Computed values

Calculations on BaAg2SiSe4 (I-42m, #121) (+1% (001) biaxial strain) with MS-B86bl yield a calculated E_g (direct) of 1.406 eV.
With PET-OMAD-S (machine-learned potential), we obtain for RbI (F-43m, #216) a V/N of 68 Å3/atom. As measured, RbI (Fm-3m) has a volume of 49.47 Å³/atom (diffraction).
Calculations on AgGeNS (C2/c, #15) with DFT (PBEsol) (remark: doubtful) yield a cell parameter a of 8.904 Å.
Calculations on trigonal BaSi2 (P-3m1, #164) (+2.4% [0001] uniaxial strain) with HSE06 hybrid DFT yield a calculated electronic band gap of 0.0 eV. Experiment gives unstrained BaSi2 (Pnma) a band gap of 1.24 eV (diffuse reflectance).
With PET-OMat-S (machine-learned potential), we obtain for ordered Mg0.5Zn0.5Te (P-4m2, #115) (+1% (100) biaxial strain) a V/N of 32 Å3/atom.
With HSE06@PBE, we obtain for PbAs2O6 (P-31m, #162) a calculated E_g (direct) of 3.806 eV.
Calculations on Ba3SrNb2O9 (P-3m1, #164) with BEEF-vdW yield a formation enthalpy of -3.0 eV per atom.
With DFT (PBEsol), we obtain for PtAl4 (I4/mmm, #139) a formation enthalpy of -0.4 eV per atom.
Calculations on HfTaB2 (Amm2, #38) with WC yield a calculated electronic band gap of 0.0 eV.
Calculations on Nb4C3 (I4/mmm) with r2SCAN meta-GGA yield a crystal density of 7.643 g/cm^3, a mean nearest-neighbour distance of 2.174 Å, a cell parameter a of 4.455 Å, a lattice parameter c of 8.925 Å and a d_avg (Nb site to first-shell neighbours) of 2.216 Å.
With revTPSS, we obtain for CoIrPt8 (P4/m, #83) a density of electronic states g(E) within roughly 0.4 eV on either side of the Fermi level of 1.244 states/eV per atom, a near-E_F spin polarization of -8.75 % and a highest spin magnetic moment among all atomic sites of 2.114 μB.
With AM05, we obtain for Ir2Au (Fd-3m, #227) (lattice parameters set to Ni2Au values) a density of electronic states g(E) within roughly 0.2 eV on either side of the Fermi level of 1.236 states/eV per atom.
Calculations on SnB2TiO6 (R-3) (+1.6% biaxial strain in the (11-20) plane, other dimensions held) with MACE-MPA-0 (machine-learned potential) yield a strain energy E_s of 4.536 meV per atom and an average in-plane stress (tensile positive) of 3.803 GPa.
Calculations on SrAg2S2 (P-3m1) with DFT-LDA yield a calculated electronic band gap of 0.7 eV.
With r2SCAN meta-GGA, we obtain for LaCoAl5 (P4/mmm, #123) (external pressure of 1.5 GPa) (remark: without LO-TO splitting) a maximum zone-center phonon frequency (no LO-TO splitting) of 390 1/cm.
Calculations on Ba2CoSi (R3m) with vdW-DF-cx yield a formation enthalpy of -0.2 eV per atom.